First-principles data

r²SCAN+D3(BJ) predicts that monoclinic Pt$_{2}$S$_{2}$SeTe in C2/m (uniaxial [010] strain of +1%, laterally clamped) has a DOS within ~0.4 eV of E$_{F}$ of 0.167 states/eV per atom, an E$_{strained}$ − E$_{unstrained}$ of 1.115 meV per atom and an applied uniaxial stress (σ > 0 for tension) of 1.678 GPa.
GFN1-xTB (tight binding) predicts that trigonal WSSe in P$\bar{3}$m1 (remark: doubtful: it relaxed to a cell whose proportions differ from the given one's by over 8%) has a mean atomic volume of 17.9 Å^3/atom.
AM05 predicts that orthorhombic Ag$_{3}$Cu$_{3}$Sn$_{2}$ in Pmm2 has a mean atomic volume of 16.4 Å^3/atom.
PBE gives tetragonal Fe$_{7}$Ni in P4/mmm (under +4.5% shear between [110] and [001]) a net magnetization of 2.22 μ_B/atom.
PET-OMAD-S (machine-learned potential) gives 4H-Ge in P6$_{3}$/mmc ((0001) biaxial strain, ε = -4.5%) a mean atomic volume of 21.3 Å^3/atom. As measured, unstrained Ge (Fd-3m) has a volume of 22.63 Å³/atom (298 K, diffraction).
PBEsol gives cubic AgCuCoGe in F$\bar{4}$3m (P = 10 GPa) a unit cell dimension a of 5.832 Å, a crystal density of 10.14 g/cm³, a mean NN distance of 2.525 Å and an average Ge-site bond length (8 nearest neighbors) of 2.525 Å.
r2SCAN predicts that face-centered cubic Co ([111] axis strained uniaxially by +1%) has a net magnetization of 1.89 μ_B/atom. When unstrained Co (close-packed cubic, Fm-3m) is measured, the saturation moment per atom is 1.7 μB.
PBE+U gives EuCoO2 in Pbam a mean atomic volume of 13.9 Å^3/atom.
PET-OMat-S (machine-learned potential) gives trigonal Cr$_{2}$Nb$_{2}$C$_{3}$Si in P3m1 ((0001) biaxial strain, ε = +0.5%) a mean atomic volume of 11.3 Å^3/atom.
PBEsol+D3(BJ) gives trigonal CdZnAsI in P3m1 a formation energy per atom of -0.23 eV atom⁻¹.
PBE predicts that orthorhombic PtPdSi$_{2}$ in Pmc2$_{1}$ (under +1.5% shear between [010] and [100]) has a DOS within ~0.2 eV of E$_{F}$ of 0.256 states/eV per atom, an E$_{strained}$ − E$_{unstrained}$ of 0.790 meV per atom and a shear stress of 1.126 GPa.
PBE predicts that W3MoO12 in P4 (-1% biaxial strain in the (001) plane) (remark: doubtful) has a conduction-band effective mass of 0.25 m₀.
PBE+SOC gives HfZrW2Mo2 in Imm2 (+2.25% biaxial strain in the (001) plane) a DOS within ~0.2 eV of E$_{F}$ of 0.513 states/eV per atom.
r2SCAN gives monoclinic CdSiO$_{3}$ in Cm (remark: doubtful: it includes the strain energy of another functional's geometry) a formation energy per atom of -1.99 eV atom⁻¹. Experimentally, CdSiO3 (phase not stated) has a formation enthalpy of -1189 kJ/mol (298 K).
SevenNet-0 (machine-learned potential) gives CoPtNi2Si4 in Pm (+1.6% uniaxial strain along [100], other dimensions held) an E$_{strained}$ − E$_{unstrained}$ of 2.275 meV per atom and an applied uniaxial stress (σ > 0 for tension) of 3.466 GPa.
HSE06@PBE predicts that hexagonal ZnS in P6$_{3}$/mmc (initial symmetry P63/mmc) has a theoretical direct gap E$_{g}$,dir of 2.838 eV. In the lab, ZnS (β, zincblende, F-43m) shows a band gap of 3.84 eV.